LDA (VWN) predicts that ordered AlP₀.₂₅As₀.₇₅ (Pmm2) (under biaxial strain of +2.25% in the (001) plane) has a computed direct gap E_g,dir of 1.143 eV.

PBEsol gives ZnGaAlO₄ (Imma) ((001) plane strained biaxially by +2.4%, remaining dimensions unchanged) an average nearest-neighbour interatomic distance of 1.962 Å, a smallest first-neighbour distance of gallium of 2.010 Å and a longest center-to-vertex distance in the Ga coordination polyhedron of 2.017 Å.

HSE06+D3(BJ)-ATM predicts that delafossite ScCuO2 (R-3m) (+0.75% shear strain between [11-20] and [1-100]) has a computed band-gap energy of 3.58 eV. Measurements on unstrained ScCuO2 (3-layer polytype, R-3m) find an optical gap of 3.88 eV (powder, UV-vis absorption spectra).

PET-OMat-S (machine-learned potential) gives RuCoPtSi6 (P-3m1) (P-3m1 order with 0% unlike pairs) an energy difference ΔE with respect to the P3m1 ordered configuration of 15.66 meV per atom.